| crystal | space group | system | method | atomic volume [Å^3/atom] | observed |
|---|---|---|---|---|---|
| Zr7Te | No. 225 | - | BEEF-vdW | 22.7 | - |
| ordered Ca2AsBr0.5I0.5 | No. 166 | - | PBEsol | 28.7 | - |
| CoAgCs2Cl6 | No. 164 | - | r2SCAN | 28.7 | - |
| CdPb4Se3Te2 | No. 166 | - | PBE0 | 29.9 | - |
| rock-salt SnS | - | at 4.5 GPa | r2SCAN | 22.9 | SnS (Fm-3m) at ambient pressure: volume 24.39 Å³/atom (diffraction) |
| NiPtFeMn | No. 47 | at 1.5 GPa | PET-OMat-S (machine-learned potential) | 11.8 | - |
| Al5NiCoTa | No. 25 | - | MACE-MPA-0 (machine-learned potential) | 13.9 | - |
| PdAs2O6 | P-31m | -0.5% biaxial strain in the (10-10) plane | PET-MAD-S 1.6 (machine-learned potential) | 10.5 | - |
| MoKCs2BrCl5 | No. 107 | - | SevenNet-l3i5 (machine-learned potential) | 34.0 | - |
| C4H4O2 | P21 | - | r2SCAN+D3(BJ)-ATM | 9.9 | volume 10.73 Å³/atom (262 K, diffraction) |
| Li2Ba2AsBi | P-6m2 | - | r2SCAN | 30.3 | - |
| C14 Co2Nb | - | - | SevenNet-l3i5 (machine-learned potential) | 12.8 | Co2Nb (Fd-3m): volume 12.95 Å³/atom (diffraction) |
| ZrTi5MoN7 | No. 160 | - | PBEsol | 9.7 | - |
| GaZnCo2Pt2Hf2 | No. 115 | at 1.5 GPa | MACE-MPA-0 (machine-learned potential) | 15.0 | - |
| Al3Pd2Hf3 | No. 189 | - | PET-MAD-S 1.6 (machine-learned potential) | 18.2 | - |
| ordered ZnSiP0.5SbAs0.5 | No. 1 | P1 ordered phase, 50% dissimilar pairs | PET-MAD-S 1.6 (machine-learned potential) | 23.7 | - |